Relaxed structures from a DFT study of interstitial Pd in BeO (P63mc)

They can include metastable forms and reference structures, such as a clean host or a free molecule. Learned potentials proposed many of the starting structures, and made any amorphous part.

A periodic cell (Be52O52Pd), relaxed in r2SCAN with forces of up to 0.26 eV/Å left:
105
Lattice="6.7271 6.991 0 -2.6908 9.3213 0 4.0363 2.3303 8.741" pbc="T T T"
Be 2.701 6.219 0.007
Be 4.112 8.555 0.026
Be 0.033 10.878 0.003
Be 2.755 10.926 0.02
Be 5.405 10.865 0.007
Be -0.011 6.146 0.118
O -0.141 7.681 0.096
Be -1.406 8.559 0.123
Be 1.503 8.626 0.146
O 1.38 3.866 1.643
O 4.049 3.889 1.639
O 5.372 6.206 1.645
O 6.748 8.554 1.636
O 4.064 13.23 1.637
O 2.694 6.198 1.655
O 4.074 8.55 1.695
O 1.423 8.582 1.719
O 0.01 10.877 1.651
O 2.732 10.899 1.692
O 5.382 10.858 1.677
O 0.025 6.095 1.76
O -1.432 8.61 1.77
Be -0.015 7.752 2.067
Be 2.714 3.102 2.181
Be 1.367 5.395 2.225
Be 4.038 5.437 2.182
Be 2.707 7.738 2.182
Be 5.432 7.751 2.155
Be -1.345 10.124 2.223
Be 1.346 10.117 2.179
Be 4.05 10.092 2.185
Be 6.762 10.089 2.16
Be 5.383 12.424 2.201
Be 2.716 12.476 2.151
Be 4.023 14.77 2.224
O 2.723 3.107 3.837
O 4.045 5.445 3.842
O 2.667 7.713 3.794
O 5.437 7.723 3.791
O 0.001 7.768 3.811
O 1.302 10.098 3.79
O 6.775 10.072 3.779
O 2.694 12.488 3.788
O 5.371 12.455 3.804
O 1.36 5.406 3.867
O 8.079 7.783 3.861
O 4.038 14.749 3.862
O 4.011 10.068 3.955
Be 4.063 8.318 4.225
Be 2.524 11.001 4.222
Be 1.319 8.527 4.323
Be 5.513 10.936 4.307
Be 1.38 3.869 4.391
Be 4.044 3.911 4.382
Be 2.685 6.176 4.387
Be 5.41 6.186 4.389
Be 6.746 8.548 4.367
Be -0.021 10.883 4.384
Be 4.059 13.212 4.374
Be 6.745 13.226 4.361
Be 5.398 15.534 4.357
Be 3.562 9.812 5.527
O 3.963 8.321 5.826
O 2.473 10.916 5.821
O 5.836 11.121 5.79
O 4.091 3.892 6.028
O 2.702 6.172 6.03
O 5.409 6.211 6.029
O 9.382 8.546 6.029
O 1.369 8.568 5.999
O 6.723 8.561 6.013
O 8.198 10.864 6.039
O 4.079 13.203 6.017
O 6.808 13.303 6.028
O 5.396 15.546 6.02
Be 6.844 10.122 6.546
Be 5.487 12.508 6.535
Be 2.757 3.108 6.57
Be 4.067 5.431 6.563
Be 2.667 7.698 6.555
Be 5.372 7.791 6.551
Be 8.056 7.771 6.555
Be 1.283 10.109 6.552
Be 2.742 12.402 6.551
Be 8.104 12.42 6.56
Be 4.058 14.762 6.555
Be 6.754 14.802 6.558
Pd 4.55 10.412 7.072
O 4.064 5.438 8.214
O 6.748 5.439 8.202
O 2.705 7.743 8.203
O 5.38 7.774 8.211
O 8.071 7.77 8.204
O 9.47 10.1 8.223
O 2.723 12.415 8.212
O 8.109 12.432 8.227
O 6.763 14.795 8.215
O 8.067 17.109 8.195
O 6.841 10.115 8.277
O 5.473 12.507 8.273
Be 4.081 3.885 8.737
Be 5.411 6.216 8.736
Be 9.415 8.543 8.738
Be 5.396 15.544 8.732
Be 8.108 15.564 8.734

A periodic cell (Be52O52Pd, charge -1, net moment 1 μB), relaxed in r2SCAN with forces of up to 0.27 eV/Å left:
105
Lattice="6.7271 6.991 0 -2.6908 9.3213 0 4.0363 2.3303 8.741" pbc="T T T"
Be 0.031 1.54 0.024
Be 2.673 10.878 0.025
Be 4.032 13.249 0.025
O 1.371 3.874 1.615
O 2.689 6.233 1.638
O -0.018 6.261 1.591
O 5.423 6.252 1.582
O 4.081 8.549 1.613
O -1.333 8.565 1.637
O 1.316 8.586 1.562
O 0.001 10.892 1.641
O 5.396 10.89 1.628
O 1.347 13.177 1.585
O 6.747 8.536 1.661
O 2.685 10.879 1.662
O 4.017 13.229 1.665
Be 1.294 5.407 2.063
Be 4.111 5.415 2.138
Be -0.002 7.795 2.097
Be 2.707 7.858 2.052
Be 5.371 12.426 2.146
Be 2.705 3.128 2.167
Be 5.403 7.765 2.166
Be -1.331 10.115 2.184
Be 1.342 10.125 2.176
Be 4.066 10.109 2.159
Be 6.727 10.108 2.156
Be 2.69 12.432 2.2
Be 4.05 14.773 2.192
O 4.586 5.153 3.59
O 1.007 5.383 3.623
O 2.576 8.133 3.599
O 2.696 3.154 3.814
O 0.104 7.748 3.802
O 5.414 7.752 3.811
O 8.106 7.779 3.837
O 4.069 10.082 3.824
O 6.728 10.076 3.823
O 1.302 10.205 3.838
O 2.744 12.331 3.841
O 5.302 12.404 3.826
O 4.21 14.769 3.841
Be 1.586 6.872 3.887
Be 1.349 3.95 4.332
Be 4.017 8.489 4.334
Be 5.377 10.845 4.348
Be 4.111 3.851 4.352
Be 5.499 6.193 4.35
Be 6.734 8.548 4.353
Be 1.357 8.762 4.434
Be 2.733 10.857 4.362
Be -0.015 10.954 4.371
Be 6.554 13.11 4.427
Be 4.017 13.2 4.357
Be 5.451 15.561 4.38
Pd 3.146 6.025 4.654
O 4.088 3.847 6.047
O 5.468 6.206 6.048
O 4.039 8.535 6.01
O 1.348 8.615 6.045
O 6.739 8.552 6.008
O 9.417 8.586 6.019
O 2.71 10.865 6.019
O 5.389 10.876 6.012
O 8.072 10.909 6.003
O 4.042 13.204 6.017
O 6.683 13.202 6.039
O 5.435 15.551 6.016
Be 2.705 3.15 6.544
Be 5.393 7.756 6.54
Be 8.087 7.788 6.546
Be 4.046 10.085 6.529
Be 6.74 10.107 6.531
Be 2.684 7.785 6.606
Be 1.349 10.146 6.575
Be 2.715 12.414 6.559
Be 5.362 12.424 6.569
Be 8.052 12.443 6.618
Be 4.086 14.756 6.553
Be 6.759 14.769 6.564
Be 4.105 5.407 6.654
O 2.694 6.213 6.73
O 6.772 5.433 8.188
O 5.385 7.769 8.197
O 8.081 7.781 8.189
O 4.046 10.121 8.167
O 6.726 10.089 8.185
O 9.427 10.128 8.185
O 2.716 12.417 8.209
O 5.365 12.442 8.196
O 6.75 14.765 8.202
O 8.073 17.131 8.201
O 4.156 5.378 8.297
O 2.683 7.899 8.286
O 7.968 12.384 8.291
Be 9.422 13.217 8.54
Be 5.428 6.2 8.737
Be 6.728 8.547 8.722
Be 4.034 8.584 8.718
Be 9.43 8.581 8.715
Be 2.703 10.885 8.727
Be 5.376 10.894 8.687
Be 8.076 10.875 8.734
Be 4.04 13.212 8.738
Be 5.404 15.534 8.716

A periodic cell (Be52O52Pd, charge -3, net moment 1 μB), relaxed in r2SCAN with forces of up to 0.27 eV/Å left:
105
Lattice="6.7271 6.991 0 -2.6908 9.3213 0 4.0363 2.3303 8.741" pbc="T T T"
Be -0.065 1.507 0.016
Be 1.3 3.876 0.02
Be -1.34 8.528 0.013
Be 1.358 13.159 0.008
Be 3.635 8.667 0.147
O 2.689 5.609 1.426
O 4.524 8.826 1.497
Be 2.406 9.243 1.5
O 5.365 6.163 1.626
O -0.01 6.255 1.628
O 0.876 8.935 1.593
O 1.226 3.83 1.663
O -1.443 8.518 1.661
O 6.795 8.491 1.666
O -0.107 11.026 1.657
O 5.404 10.99 1.658
O 1.405 13.09 1.669
O 4.019 13.183 1.655
O 2.645 10.841 1.771
Be 5.381 7.747 2.148
Be 2.626 3.19 2.169
Be 1.326 5.43 2.156
Be 4.038 5.352 2.151
Be -0.01 7.808 2.181
Be -1.358 10.08 2.168
Be 6.68 10.052 2.16
Be 2.703 12.387 2.2
Be 5.394 12.479 2.169
Be 3.993 14.74 2.16
Pd 2.789 7.45 2.273
Be 4.167 10.115 2.254
Be 1.075 10.286 2.346
O 2.663 3.115 3.837
O 1.313 5.409 3.845
O 4.026 5.39 3.846
O 5.365 7.742 3.837
O 8.068 7.749 3.833
O 6.694 10.072 3.829
O 5.371 12.449 3.832
O 4.007 14.752 3.826
O -0.025 7.777 3.852
O 1.283 10.146 3.921
O 4.048 10.121 3.884
O 2.682 12.416 3.856
Be 6.7 8.507 4.339
Be 1.317 3.875 4.36
Be 4.018 3.868 4.384
Be 2.67 6.204 4.411
Be 5.344 6.199 4.362
O 2.656 7.78 4.377
Be 4.015 8.546 4.409
Be 1.312 8.551 4.441
Be -0.054 10.896 4.421
Be 2.682 10.869 4.399
Be 5.379 10.889 4.375
Be 4.011 13.211 4.357
Be 6.726 13.217 4.359
Be 5.358 15.517 4.369
O 4.026 3.855 6.017
O 5.349 6.19 6.01
O 6.721 8.478 5.951
O 9.386 8.536 6.02
O 8.06 10.849 5.979
O 2.677 10.864 6.039
O 5.377 10.895 5.985
O 3.987 13.214 5.976
O 6.72 13.206 5.985
O 5.345 15.501 6.009
O 2.699 6.128 6.065
O 1.253 8.573 6.11
O 4.09 8.584 6.08
Be 8.063 7.733 6.542
Be 2.68 7.76 6.471
Be 6.725 10.041 6.47
Be 8.073 12.403 6.54
Be 5.347 12.456 6.489
Be 2.665 3.089 6.596
Be 4.015 5.397 6.586
Be 5.366 7.751 6.553
Be 1.316 10.093 6.601
Be 4.053 10.106 6.594
Be 2.668 12.413 6.571
Be 6.697 14.732 6.615
Be 4.001 14.755 6.556
O 6.706 9.919 7.994
O 5.247 12.516 8.046
O 8.107 7.698 8.141
O 8.108 12.471 8.098
O 4.02 5.401 8.22
O 6.685 5.455 8.2
O 5.323 7.713 8.157
O 2.686 7.765 8.18
O 9.487 10.007 8.151
O 4.025 10.102 8.198
O 2.677 12.419 8.206
O 6.705 14.722 8.224
O 8.08 17.057 8.22
Be 6.726 8.457 8.684
Be 9.402 8.536 8.71
Be 4.031 8.562 8.701
Be 5.538 10.972 8.701
Be 6.685 12.87 8.738
Be 3.989 13.225 8.721
Be 9.393 13.197 8.717
Be 8.049 15.485 8.715

A periodic cell (Be52O52Pd, charge -3, net moment 1 μB), relaxed in r2SCAN with forces of up to 0.25 eV/Å left:
105
Lattice="6.7271 6.991 0 -2.6908 9.3213 0 4.0363 2.3303 8.741" pbc="T T T"
Be -0.021 1.526 0.01
Be 1.319 3.866 0.027
Be 0.013 6.168 0.031
Be 2.694 6.202 0.024
Be 5.387 6.204 0.037
Be -1.397 8.534 0.023
Be -0.026 10.873 0.001
Be 1.3 13.199 0.05
Be 5.38 10.826 0.053
O 1.252 8.473 1.506
O 2.743 10.935 1.539
O -0.005 6.147 1.625
O 2.659 6.19 1.636
O 4.07 8.524 1.576
O -1.365 8.578 1.649
O -0.025 10.886 1.602
O 1.312 3.864 1.654
O 4.014 3.901 1.676
O 5.331 6.23 1.705
O 6.716 8.532 1.652
O 5.352 10.814 1.683
O 4.049 13.207 1.704
Be 3.948 10.041 2.137
Be 1.395 10.117 2.086
Be 1.329 5.429 2.184
Be 3.998 5.456 2.222
Be -0.075 7.716 2.161
Be 5.37 7.762 2.201
Be 2.661 7.873 2.213
Be -1.331 10.097 2.178
Be 6.706 10.079 2.2
Be 5.342 12.399 2.186
Be 2.707 12.475 2.166
Be 4.024 14.755 2.177
Be 2.688 3.099 2.251
O 1.472 10.826 3.552
O 6.219 14.371 3.635
O 3.037 7.524 3.731
Be 2.406 9.543 3.7
O 2.633 3.27 3.822
O 1.296 5.436 3.837
O 8.061 7.781 3.801
O 4.041 5.402 3.867
O 5.447 7.795 3.867
O 3.954 10.071 3.873
O 6.697 10.079 3.851
O 5.303 12.271 3.868
O 2.782 12.656 3.862
O 3.963 14.846 3.862
Be 1.333 3.881 4.368
Be 3.995 3.899 4.354
Be 2.693 6.162 4.37
Be 5.355 6.219 4.376
Be 4.085 8.419 4.444
Be 6.78 8.538 4.38
Be 0.146 10.426 4.408
Be 5.345 10.805 4.396
Be 6.632 13.091 4.361
Be 4.092 13.318 4.368
Be 5.413 15.529 4.367
Pd 1.065 8.375 4.469
Be 2.697 11.253 4.462
O 4.025 3.88 6.035
O 2.679 6.184 6.041
O 5.35 6.211 6.047
O 6.74 8.529 6.038
O 9.416 8.539 6.032
O 5.363 10.833 6.039
O 8.054 10.866 6.028
O 2.722 10.954 6.031
O 4.037 13.227 6.045
O 6.684 13.168 6.045
O 4.052 8.504 6.069
Be 1.386 9.888 6.055
O 5.322 15.529 6.081
Be 2.696 3.061 6.535
Be 8.051 12.417 6.547
Be 4.018 5.417 6.572
Be 5.404 7.752 6.587
Be 8.107 7.757 6.578
Be 3.999 10.074 6.56
Be 6.728 10.076 6.554
Be 5.35 12.408 6.564
Be 2.672 12.454 6.602
Be 4.009 14.764 6.586
Be 6.683 14.754 6.627
Be 2.715 7.71 6.667
O 1.371 8.486 6.779
O 4.027 5.397 8.22
O 6.679 5.438 8.227
O 5.407 7.746 8.213
O 8.065 7.76 8.23
O 3.982 10.049 8.174
O 6.718 10.077 8.182
O 9.404 10.092 8.194
O 2.677 12.437 8.216
O 5.346 12.395 8.191
O 8.062 12.419 8.18
O 2.803 7.654 8.316
O 6.575 14.706 8.271
Be 8.057 15.566 8.441
O 8.048 17.152 8.416
Be 5.329 10.826 8.686
Be 8.069 10.858 8.708
Be 6.706 13.202 8.713

A periodic cell (Be52O52Pd, charge -4), relaxed in r2SCAN with forces of up to 0.18 eV/Å left:
105
Lattice="6.7271 6.991 0 -2.6908 9.3213 0 4.0363 2.3303 8.741" pbc="T T T"
Be -0.059 1.541 0.042
Be 1.362 3.878 0.033
Be 0.011 6.175 0.035
Be 5.393 6.183 0.04
Be -1.3 8.566 0.027
Be 1.379 13.118 0.006
Be 4.092 13.228 0.037
Be 2.763 6.074 0.053
Be 4.002 8.51 0.087
Be -0.167 10.945 0.14
Be 2.954 10.946 0.113
Be 5.494 10.877 0.056
Be 1.422 8.239 0.196
Be 1.315 10.042 1.448
O 1.35 3.861 1.681
O 2.748 6.141 1.706
O 0.017 6.184 1.704
O 5.401 6.188 1.702
O -1.322 8.549 1.683
O 4.039 8.506 1.731
O 6.692 8.531 1.697
O 2.782 10.881 1.712
O 5.422 10.872 1.734
O 1.361 13.17 1.687
O 4.078 13.209 1.713
O 1.378 8.378 1.79
O -0.098 10.918 1.773
Be 1.401 5.386 2.185
Be 0.004 7.764 2.246
Be 4.035 10.062 2.235
Be 6.753 10.079 2.231
Be 2.689 12.39 2.212
Be 4.068 14.76 2.229
Be 2.704 3.094 2.264
Be 4.073 5.383 2.254
Be 2.718 7.701 2.296
Be 5.383 7.741 2.253
Be -1.36 10.107 2.257
Be 5.403 12.422 2.251
O 1.452 5.359 3.753
O 0.001 7.791 3.833
O 4.01 10.051 3.837
O 6.741 10.086 3.844
O 2.65 12.363 3.789
O 4.066 14.779 3.842
O 2.706 3.097 3.887
O 4.096 5.4 3.889
O 2.712 7.726 3.908
O 5.387 7.759 3.886
O 8.051 7.807 3.851
O 5.411 12.433 3.902
O 1.327 10.071 4.003
Be 6.921 13.246 4.243
Be 5.352 10.813 4.315
Be 1.37 3.859 4.422
Be 4.038 8.518 4.44
Be 1.352 8.566 4.445
Be 2.636 10.835 4.385
Be 0.028 10.851 4.42
Be 3.934 13.21 4.388
Be 5.403 15.591 4.415
Be 4.051 3.858 4.46
Be 2.732 6.181 4.494
Be 5.425 6.198 4.465
Be 6.732 8.558 4.475
O 7.301 13.238 5.702
O 3.442 13.281 5.803
O 5.274 10.811 5.855
O 5.493 15.801 5.938
O 8.072 10.808 6.033
Be 5.913 12.441 6.015
O 3.868 3.884 6.096
O 2.919 6.276 6.053
O 5.437 6.261 6.073
O 1.397 8.552 6.092
O 4.054 8.562 6.065
O 6.708 8.558 6.068
O 9.435 8.592 6.099
O 2.661 10.857 6.076
Be 6.627 14.684 6.525
Be 4.094 5.447 6.592
Be 2.715 7.734 6.581
Be 5.428 7.78 6.59
Be 8.063 7.85 6.573
Be 1.334 10.073 6.582
Be 4.02 10.107 6.559
Be 9.348 10.095 6.619
Be 2.53 12.405 6.579
O 5.378 13.752 6.554
Be 4.08 14.544 6.57
Be 6.618 10.496 6.777
Be 7.746 12.229 6.796
Pd 5.462 12.297 8.008
O 4.024 10.007 8.245
O 4.09 5.422 8.275
O 6.682 5.482 8.292
O 2.733 7.749 8.274
O 5.389 7.745 8.276
O 8.127 7.693 8.258
O 6.809 9.875 8.343
O 9.381 10.069 8.286
O 2.57 12.428 8.252
O 8.287 12.414 8.347
O 6.844 14.796 8.29
O 8.103 17.094 8.268

A periodic cell (Be112O112Pd, charge -4), relaxed in r2SCAN with forces of up to 0.19 eV/Å left:
225
Lattice="-1.3454 11.6517 -4.3705 -9.4179 6.991 4.3705 9.4179 -2.3303 8.741" pbc="T T T"
O -2.232 11.045 -2.842
O -1.308 8.499 -2.727
O 0.132 10.866 -2.703
O -4.148 13.232 -2.615
Be -1.251 10.082 -2.208
Be -2.588 12.381 -2.117
O 0.003 3.107 -0.526
O -1.327 5.411 -0.514
O -2.672 7.726 -0.52
O 0.008 7.753 -0.526
O -1.318 10.083 -0.513
O 1.355 10.086 -0.533
Be -5.181 10.822 -0.502
O -2.669 12.446 -0.477
O -5.451 12.514 -0.486
O -6.737 14.802 -0.502
Be -0.019 1.532 -0.001
Be -1.369 3.84 0.005
Be -2.684 6.189 0.007
Be 0.001 6.199 0.008
Be -1.355 8.535 0.007
Be 1.343 8.541 0.011
Be 0.005 10.863 0.01
Be -4.054 13.204 0.013
Be -8.085 15.552 0.013
Be -9.447 17.841 0.006
Be -4.037 8.508 0.076
Be -2.642 10.884 0.101
Be -6.769 13.22 0.068
O -3.984 10.09 0.228
O 2.676 6.219 1.641
O 1.334 8.548 1.647
O 4.028 8.548 1.61
O 2.656 10.893 1.594
O 0.029 1.623 1.673
O -4.061 3.918 1.67
O -1.36 3.873 1.671
O 1.338 3.902 1.669
O -5.398 6.199 1.672
O -2.677 6.187 1.667
O -0.004 6.21 1.655
O -6.718 8.548 1.675
O -1.353 8.541 1.666
O -8.078 10.87 1.656
O 0.014 10.873 1.658
O -9.402 13.176 1.663
O -6.747 13.224 1.689
O -4.035 13.207 1.668
O -1.328 13.238 1.668
O -8.062 15.526 1.666
O -5.381 15.533 1.666
O -4.035 8.402 1.764
O -2.559 10.951 1.771
Be -4.07 10.117 1.885
O -5.445 10.917 1.891
Be 4.01 10.13 2.106
Be 1.351 0.766 2.183
Be -2.724 3.12 2.208
Be 0.001 3.125 2.201
Be 2.687 3.11 2.185
Be -1.345 5.424 2.192
Be 1.347 5.447 2.194
Be 4.025 5.421 2.161
Be -4.042 5.454 2.195
Be -5.392 7.75 2.228
Be -2.688 7.741 2.23
Be -0.006 7.768 2.197
Be 2.693 7.773 2.197
Be -6.717 10.115 2.213
Be -1.323 10.1 2.234
Be 1.345 10.103 2.189
Be -8.066 12.404 2.196
Be -5.394 12.41 2.222
Be -0.005 12.423 2.193
Be -2.671 12.45 2.226
Be -9.409 14.733 2.186
Be -6.731 14.756 2.202
Be -4.034 14.75 2.189
Be -8.027 17.078 2.193
O 5.406 7.609 3.664
O 3.904 10.235 3.656
O 1.34 0.768 3.847
O 4.027 0.778 3.831
O 2.673 3.094 3.836
O 5.38 3.093 3.842
O -6.697 5.446 3.848
O -1.344 5.433 3.845
O 1.333 5.436 3.831
O 4 5.39 3.777
O -0.02 7.756 3.821
O 2.666 7.758 3.794
O 1.312 10.128 3.823
O -8.071 12.421 3.847
O -0.015 12.437 3.836
O -6.732 14.763 3.841
O -4.033 14.767 3.828
O -2.695 3.131 3.866
O -0.003 3.119 3.855
O -4.027 5.447 3.852
O -2.681 7.749 3.87
O -8.074 7.762 3.851
O -5.4 7.758 3.877
O -6.765 10.076 3.89
O -4.026 10.081 3.892
O -1.336 10.081 3.869
O -2.691 12.446 3.855
O -5.39 12.461 3.877
Be 5.41 6.126 4.295
Be 2.711 6.239 4.349
Be 4.102 8.695 4.316
Be -5.37 10.854 4.322
Be 4.025 -0.771 4.354
Be 5.379 1.548 4.379
Be 0.007 1.568 4.398
Be 2.679 1.552 4.372
Be -4.041 3.897 4.389
Be -1.346 3.889 4.384
Be 1.348 3.897 4.377
Be 4.029 3.878 4.392
Be -5.38 6.217 4.387
Be -2.684 6.215 4.386
Be 0.007 6.227 4.373
Be -6.746 8.537 4.392
Be -1.343 8.534 4.398
Be -4.04 8.563 4.362
Be 1.354 8.563 4.428
Be 5.328 10.563 4.39
Be -8.082 10.864 4.389
Be -2.716 10.853 4.357
Be -0.021 10.88 4.389
Be 2.632 10.92 4.357
Be -6.728 13.204 4.383
Be -4.041 13.198 4.367
Be -1.353 13.218 4.375
Be -5.382 15.534 4.365
Be 6.262 8.71 4.554
O 5.471 5.624 5.791
O 3.376 9.069 5.798
Be 4.942 9.276 5.905
O 2.666 1.538 6.017
O 5.377 1.518 6.021
O 6.812 3.727 6.034
O 3.991 3.78 6.029
O -1.347 3.888 6.029
O 1.339 3.896 6.021
O -5.345 6.204 6.037
O -2.689 6.203 6.032
O -0.012 6.214 6.017
O 2.694 6.188 5.978
O -6.728 8.543 6.042
O -4.057 8.53 6.038
O -1.426 8.536 6.035
O 1.079 8.642 5.974
O -5.398 10.86 6.016
O -2.713 10.86 6.017
O -0.084 10.929 6.026
O 2.478 11.135 6.033
O -4.042 13.168 5.972
O -1.363 13.219 5.992
O 1.275 13.296 6.028
O -2.681 15.538 5.979
Be 6.783 5.308 6.529
Be 1.369 5.478 6.545
Be 4.095 5.471 6.549
Be -4.053 10.096 6.547
Be 1.242 10.104 6.53
Be -2.684 12.414 6.527
Be -4.016 14.722 6.501
Be 6.728 0.745 6.591
Be 4.021 0.78 6.551
Be 8.112 3.029 6.573
Be 0.012 3.127 6.559
Be 2.675 3.095 6.559
Be 5.379 3.079 6.551
Be -4.021 5.432 6.563
Be -1.335 5.442 6.556
Pd 5.42 7.514 6.63
Be 3.196 7.673 6.593
Be -5.387 7.768 6.556
Be -2.72 7.767 6.562
Be -0.038 7.788 6.554
Be -1.38 10.094 6.553
Be -0.036 12.458 6.565
Be 2.605 12.575 6.584
Be -1.345 14.765 6.588
Be 3.642 10.354 6.69
O 8.113 -1.497 8.106
O -2.618 12.359 8.134
O -1.209 14.668 8.141
O 3.996 0.833 8.195
O 6.712 0.798 8.213
O 0.004 3.122 8.197
O 2.667 3.117 8.208
O 5.38 3.104 8.214
O -4.034 5.439 8.2
O -1.337 5.442 8.194
O 1.357 5.454 8.195
O -2.7 7.762 8.209
O -0.005 7.759 8.21
O 2.702 7.767 8.209
O -1.334 10.063 8.206
O 1.342 10.1 8.213
O 0.033 12.395 8.212
O 4.034 5.395 8.251
Be 5.384 1.541 8.737
Be 2.662 1.585 8.747
Be -1.336 3.89 8.736
Be 1.346 3.913 8.742
Be -2.682 6.217 8.733
Be 0.022 6.225 8.729
Be -1.334 8.523 8.749
Be 1.388 8.533 8.708
Be -2.672 10.849 8.749
Be 0.003 10.855 8.741
Be -1.334 13.212 8.707
Be 4.028 3.874 8.752
Be 2.722 6.242 8.751
O -2.686 6.21 10.347
O 1.343 3.926 10.377
O 0.024 6.215 10.365
O -1.325 8.489 10.399
Be 2.655 3.152 10.945
Be -1.329 5.433 10.901
Be 1.35 5.451 10.936
Be 0.018 7.746 10.929
